First-principles data

compound	space group	case	method	remark	result	experimental value
Ba2VOsO6	P-3m1	-	PBE+U	-	formation energy per atom -2.55 eV atom⁻¹	-
Ca$_2$Sb	No. 139	-	PET-OMAD-S (machine-learned potential)	-	formation energy per atom -0.92 eV atom⁻¹	-
SrFeO$_2$	No. 123	on the lattice of CaFeO2	PBE	-	net spin moment 0.76 Bohr magnetons per atom	-
Li2NiAlO4	C2/m	-	optB88-vdW	doubtful: it includes the strain energy of another functional's geometry	formation energy per atom -2.30 eV atom⁻¹	-
TaNbN2	Imm2	-	PW91	-	cell volume per atom 11.0 Å³/atom	-
Ru$_2$Ni	No. 189	-	PBE	-	density of states within about 0.2 eV of the Fermi energy 1.212 states/eV per atom	-
Au$_5$Sb	No. 155	-	PET-OMAD-S (machine-learned potential)	without LO-TO splitting	highest Γ-point phonon frequency 129 cm^-1	-
K4PCl	R-3m	-	PET-OMAD-S (machine-learned potential)	-	VRH shear modulus G 5.41 GPa; E$_{Hill}$ 13.71 GPa; elastic constant C$_{11}$ 21.04 GPa; elastic constant C$_{12}$ 7.80 GPa; elastic constant C$_{13}$ 7.20 GPa; elastic constant C$_{33}$ 9.56 GPa	-
ordered Ge$_{0.25}$Si$_{0.75}$	No. 156	+0.8% uniaxial strain along [0001]	GW (G0W0@PBE)	-	theoretical minimum direct band gap 1.270 eV	-
indium(II) sulfide	No. 194	started as P63/mmc	PBE+D3(BJ)	-	cell volume per atom 26.4 Å³/atom	InS (Pnnm): volume = 23.29 Å³/atom (diffraction)
SnSiGeAs4	P2	-0.5% biaxial strain in the (001) plane	PBE	-	cell volume per atom 24.9 Å³/atom	-
Al$_3$As$_2$Sb	No. 119	-	SevenNet-0 (machine-learned potential)	-	lowest optical phonon frequency at Γ (imaginary shown as negative) 76.52 cm^-1	-
sodium monosilicide	No. 221	-	r²SCAN	-	density of states within about 0.2 eV of the Fermi energy 0.375 states/eV per atom; mean Fermi velocity ⟨v$_F$⟩ 11.54 10⁵ m/s	-
ordered In$_{0.8}$Al$_{0.2}$P	No. 8	-	PBEsol	-	cell volume per atom 24.3 Å³/atom	-
bismuth oxytelluride	No. 139	-	PBEsol	-	cell volume per atom 19.9 Å³/atom	-
Mo6Cr7	R-3m	-	MACE-MPA-0 (machine-learned potential)	-	lowest optical phonon frequency at Γ (imaginary shown as negative) 35.05 cm^-1	-
AgCuTa$_2$S$_6$	No. 65	-	PET-MAD-S 1.6 (machine-learned potential)	-	cell volume per atom 20.0 Å³/atom	-
InB$_2$N$_3$	No. 42	-	LDA	doubtful: it includes the strain energy of another functional's geometry	formation energy per atom -0.53 eV atom⁻¹	-
spinel cadmium indium oxide	No. 227	+2.25% biaxial strain in the (110) plane	PBE	-	ρ$_{calc}$ 6.533 g/cm^3; mean nearest-neighbour distance 2.223 Å; smallest first-neighbour distance of indium 2.213 Å; distance from In to its farthest first-shell neighbor 2.242 Å	unstrained CdIn2O4 (spinel, Fd-3m): density = 6.92 g/cm³ (powder)
ordered HfS$_{1.5}$Se$_{0.5}$	No. 156	-	LDA	-	theoretical minimum direct band gap 1.231 eV	-
ordered ZnS$_{0.5}$Se$_{0.5}$	No. 115	-	PBE	-	VRH shear modulus G 30.07 GPa; E$_{Hill}$ 77.88 GPa; elastic constant C$_{11}$ 111.4 GPa; elastic constant C$_{12}$ 28.14 GPa; elastic constant C$_{13}$ 50.78 GPa	-
PbGe	No. 186	-0.75% biaxial strain in the (11-20) plane	LDA	-	density of states within about 0.2 eV of the Fermi energy 0.103 states/eV per atom; ΔE vs. the undeformed cell 1.006 meV atom⁻¹; half-trace of the in-plane stress tensor (compression negative) -0.760 GPa	-
SnMoS4	P-6m2	-	PBE+D3(BJ)	-	cell volume per atom 19.4 Å³/atom	-
yuanjiangite (AuSn)	-	-	PW91	-	lowest optical phonon frequency at Γ (imaginary shown as negative) 57.49 cm^-1	-
CrWB$_2$	No. 38	-1.2% biaxial strain in the (100) plane	PBEsol	-	cell volume per atom 9.2 Å³/atom	-
ZrSiC$_2$	No. 156	-	PET-OMAD-S (machine-learned potential)	without LO-TO splitting	highest Γ-point phonon frequency 832 cm^-1	-
FeNiB	No. 46	-1.2% uniaxial strain along [010]	PBEsol	-	a-axis length 4.200 Å; lattice parameter b 4.927 Å; c-axis lattice parameter 4.979 Å; ρ$_{calc}$ 8.080 g/cm^3; mean nearest-neighbour distance 2.112 Å; smallest first-neighbour distance of iron 2.115 Å	-
cubic BiGaO$_3$	-	-	PBEsol	-	cell volume per atom 11.4 Å³/atom	-
willemite-II trisilicon tetranitride	No. 220	+0.5% biaxial strain in the (111) plane	HSE06@PBE	-	theoretical energy band gap 5.49 eV	unstrained Si3N4 (amorphous): band gap = 5.0 eV (stoichiometric)
Cr	Im-3m	-	RPBE	-	density of states within about 0.2 eV of the Fermi energy 0.670 states/eV per atom; mean Fermi velocity ⟨v$_F$⟩ 5.396 10⁵ m/s	-
ZrSnSe$_4$	No. 164	-2% biaxial strain in the (0001) plane	LAK	-	theoretical energy band gap 0.65 eV	-
rhombohedral graphite (carbon)	No. 166	-2% biaxial strain in the (0001) plane	LDA	-	ΔE vs. the undeformed cell 33.05 meV atom⁻¹; half-trace of the in-plane stress tensor (compression negative) -30.01 GPa	-